Computed values

Crystal, Space group, Case, Functional, Remark, Calculated band gap [eV], measured
CsSmGeSe4, "P2_12_12_1, no. 19", at the r2SCAN+rVV10 geometry, an optimally tuned hybrid, 4f levels left out, 3.24, band gap = 2.2 eV